Simulation summary

* GdMn₂Sb₂ (P-3m1, trigonal), external pressure of 6 GPa: PBE net spin moment 2.6 μB per atom
* CuBr, 2D slab, using the CuI cell parameters: rSCAN E_vac − E_VBM 5.4 eV
* ZnV₃O₇ (R-3, rhombohedral): r2SCAN maximum local spin moment 0.940 μB
* ordered Ge₀.₈₇₅Si₀.₁₂₅ (Cm, monoclinic): PBEsol cell length a 13.23 Å, b-axis lattice constant 3.988 Å, c 6.907 Å, mass density 4.966 g/cm^3, mean nearest-neighbor separation 2.428 Å, cell angle beta (conventional cell) 100.0 deg
* GePbCSn (R3m, rhombohedral): r2SCAN+rVV10 average DOS within approximately ±0.2 eV of the Fermi level 0.190 states/eV per atom, mean carrier speed at the Fermi energy 4.822 10⁵ m/s
* Ga₂AlP₃ (P3m1, trigonal): HSE06@PBE theoretical smallest valence-to-conduction band gap at the same k-point 2.623 eV
* HfNbC₂ (R-3m, rhombohedral): TPSS average DOS within approximately ±0.2 eV of the Fermi level 0.320 states/eV per atom, mean carrier speed at the Fermi energy 6.327 10⁵ m/s
* MoV₂ (Fd-3m, cubic): PBE (remark: without LO-TO splitting) maximum zone-center phonon frequency (no LO-TO splitting) 435 1/cm
* ordered Ga₀.₇₅Al₀.₂₅P (Cm, monoclinic): PBEsol mass density 3.700 g/cm^3, mean nearest-neighbor separation 2.355 Å, cell length a 14.29 Å, b-axis lattice constant 3.841 Å, c 6.650 Å, cell angle beta (conventional cell) 117.7 deg
* ordered Ga₀.₅Al₀.₅N (Cm, monoclinic), (010)-plane biaxial strain: +2%, cell clamped out of plane: CHGNet 0.3.0 (machine-learned potential) energy difference ΔE with respect to the unstrained lattice 10.96 meV atom⁻¹, average in-plane stress (σ_xx + σ_yy)/2 (tensile > 0) 7.509 GPa
* ordered Sn₀.₇₅Si₀.₂₅ (P3m1, trigonal), (0001) in-plane biaxial strain of -2%: PBE+D3 energy difference ΔE with respect to the unstrained lattice 8.513 meV atom⁻¹, average in-plane stress (σ_xx + σ_yy)/2 (tensile > 0) -2.084 GPa
* wurtzite BP (P6₃mc, hexagonal), (0001) in-plane biaxial strain of -1%: r2SCAN theoretical smallest valence-to-conduction band gap at the same k-point 3.007 eV; vs experimental value: BP (F-43m): smallest direct gap = 4.25 eV (film, photo- and electroreflectance)
* ordered Na₀.₅Li₀.₅S (P6₃/mmc, hexagonal): PBEsol modulus of rigidity (Hill average) 6.65 GPa, E_Hill 18.67 GPa, C11 50.38 GPa, C12 42.93 GPa, C13 5.86 GPa
* ordered In₀.₅Ga₀.₅Se, 2D slab, using the InGaS₂ cell parameters: r2SCAN (remark: doubtful) E_vac − E_VBM 6.0 eV
* Ni₂TiAl (Fm-3m, cubic): PET-OMat-S (machine-learned potential) mean atomic volume 13 Å³/atom
* antifluorite K₂Te: LDA mass density 2.750 g/cm^3, mean nearest-neighbor separation 3.430 Å, cell length a 7.922 Å, average of the 8 shortest interatomic distances from the Te site 3.430 Å; vs experimental value: density = 2.52 g/cm³ (fluorite, pycnometric), a = 8.168 Å (antifluorite)